Calculated properties

Pt₂Cu intermetallic (space group I4/mmm, tetragonal) was studied in SCAN+rVV10 (remark: doubtful: it includes the strain energy of another functional's geometry), where its formation energy equals -0.12 eV/atom.
Within PBEsol, TiNb3S6 (space group P6322) is found to have a density of states within about 0.4 eV of the Fermi level of 0.308 states/eV per atom, a spin polarisation near the Fermi level of 71.02 % and a largest spin moment on one atom of 0.721 μB.
The point defect Ge_B in lithium tetracyanoborate (space group P4̄3m, cubic) (1/4 substitution) was studied in r2SCAN, where its lattice constant a equals 5.576 Å, its mean distance from the doped site to its 4 nearest neighbours equals 1.893 Å and its change in volume per atom equals 4.806 %.
Cu substituting for Zn in chalcopyrite ZnGeP2 (space group I-42d) (1 in 10) was studied in HSE06, where its theoretical widest gap near the Fermi level equals 1.677 eV and its theoretical gap between filled and empty levels equals 0.000 eV. Experimentally, undoped ZnGeP2 (chalcopyrite, I-42d) has a band gap of 2.2 eV (0 K, direct).
A (101̄1) thin film of Ba₂Sr₇ intermetallic (~10 Å thick ({811} of the parent cubic lattice)) was studied in optB88-vdW, where its theoretical band gap equals 0.00 eV.
Within RS-DDH, SeO2 (space group Pmc21) is found to have an onset of strong absorption (10 per μm) of 6.350 eV, a reflectance at 589 nm of 10.53 %, a refractive index at 589 nm of 1.960, an extinction coefficient at 589 nm of 0.000, a refractive index at 193 nm of 3.114 and an extinction coefficient at 193 nm of 0.261. When SeO2 (P42/mbc) is measured, the refractive index is 1.76 (at 589 nm).
NiPd₇Al₈ intermetallic (space group R3, rhombohedral) was studied in PBEsol, where its formation energy equals -0.89 eV/atom.
Within MVS, AsBaSb (space group P3m1, trigonal) is found to have a density of states within about 0.4 eV of the Fermi level of 0.262 states/eV per atom.
A 2D slab of calcium lead bromide (Ca₂PbBr₆) (space group C2/m, monoclinic) (thickness 1 layer) was studied in r²SCAN+D3(BJ), where its ionization potential equals 7.34 eV.
Within r2SCAN, Zn6Se5Te (space group P31m) is found to have an electron effective mass of 0.13 m_e.
Within WC, Ba2As (space group Fm-3m) is found to have a theoretical band gap of 0.00 eV.
Within SCAN+rVV10, the (010) surface of Ca2MgPd2 (space group Immm) (11.7 Å film) (remark: doubtful: it includes the strain energy of another functional's geometry) is found to have a surface energy of 1.17 J/m2.
Within PBEsol, the point defect Cr_Mn in Hf₂MnRh intermetallic (space group P4/mmm, tetragonal) (1/8 substitution) is found to have a substitution energy of 0.77 eV.
A (001) slab of lanthanum tantalate (space group I4₁/a, tetragonal) (film thickness 8.6 Å) was studied in PBEsol, where its mean distance to the nearest neighbour equals 1.961 Å, its distance between the film's outermost nuclei equals 7.446 Å and its shortest distance between two atoms equals 1.839 Å.
Within PBEsol, the point defect Se_C in cubic diamond (carbon) (1/54 substitution) (remark: doubtful) is found to have a reflectance at 589 nm of 4.589 %, a refractive index at 589 nm of 1.356, an extinction coefficient at 589 nm of 0.366, a refractive index at 193 nm of 3.003 and an extinction coefficient at 193 nm of 0.532.
Within optPBE-vdW, a (010) slab of calcium copper oxide (Ca₃Cu₂O₅) (space group Immm, orthorhombic) (film thickness 3.8 Å) is found to have a work function of 4.38 eV.
A (110) slab of Zn₃Al intermetallic (space group P4/mmm, tetragonal) (film thickness 9.8 Å) was studied in r2SCAN, where its density of states within about 0.2 eV of the Fermi level equals 0.408 states/eV per atom.
A (101) slab of Sc₄ZrNi₅ intermetallic (space group P4/mmm, tetragonal) (film thickness 12.2 Å) was studied in HSE12s, where its work function equals 3.75 eV.
Within SevenNet-0 (machine-learned potential), a neutral Ir vacancy in CrIr2Rh (space group I4/mmm) (32-atom cell, from the pure elements) is found to have a formation energy of 2.04 eV.
copper niobium oxide (Cu₃Nb₂O₈) (space group P1̄, triclinic) was studied in LMBJ (remark: not the ground state), where its largest spin moment on one atom equals 0.803 μB. Measurements on it find an ordered moment of 0.69 μB (triclinic, polar helicoidal magnetic phase, powder, for Cu, 1.6 K).
The point defect Bi_S in Pb₇S₂Se₅ (space group C2/m, monoclinic) (1/6 substitution) was studied in BEEF-vdW (remark: doubtful: it includes the strain energy of another functional's geometry), where its substitution energy equals 2.53 eV.
Within HSEsol, a (0001) slab of neptunium trichloride (space group P6₃/m, hexagonal) (film thickness 10.5 Å) is found to have a largest spin moment on one atom of 3.953 μB.
Pt₅Ag intermetallic (space group Pm, monoclinic) was studied in EAM (force field), where its volume equals 15.2 Å³/atom.
ordered FeCoPd₂As₁.₅P₀.₅ (space group Fmm2, orthorhombic) was studied in r2SCAN, where its mean distance from As to its 5 nearest neighbours equals 2.319 Å.
Within MACE-MPA-0 (machine-learned potential), AsAuO₄ (space group I4̄, tetragonal) is found to have a volume of 14.7 Å³/atom.
Within OFR2, a (101) slab of Cr₈Rh intermetallic (space group I4/mmm, tetragonal) (film thickness 10.8 Å) is found to have a density of states within about 0.2 eV of the Fermi level of 1.076 states/eV per atom.
strontium zinc oxide (space group R3̄m, rhombohedral) was studied in LDA (remark: doubtful: it includes the strain energy of another functional's geometry), where its formation energy equals -2.25 eV/atom.
The point defect Ni_Rh in IrRhCo₂ intermetallic (space group I4̄m2, tetragonal) (1/9 substitution) was studied in PBEsol, where its lattice constant a equals 3.606 Å, its lattice constant c equals 7.356 Å, its mean distance from the doped site to its 12 nearest neighbours equals 2.541 Å and its change in volume per atom equals -0.610 %.
The neutral point defect V_Ba in barium yttrium platinum phosphide (BaYPt₂P₂) (space group P3̄m1, trigonal) (24-atom supercell, elemental reference states) was studied in PET-OMat-S (machine-learned potential), where its formation energy equals 2.98 eV.
A 2D slab of Pt₄S₅Se₅Zr (space group Cm, monoclinic) (thickness 1 layer) was studied in rVV10, where its theoretical band gap equals 0.81 eV.
The point defect Ga_Cd (site 4 of 5) in Cd₅MgS₂Te₄ (space group P1, triclinic) (1/10 substitution) was studied in HSE06, where its theoretical widest gap near the Fermi level equals 0.763 eV and its theoretical gap between filled and empty levels equals 0.000 eV.
The point defect Ba_Y in yttrium scandate (space group Imma, orthorhombic) (Ba doping level: 25%) was studied in PBEsol (remark: doubtful: the moment doesn't fit the electron count, so bands are partly filled on this k-mesh), where its net spin moment of the cell equals 0.861 μB and its largest spin moment on one atom equals 0.306 μB.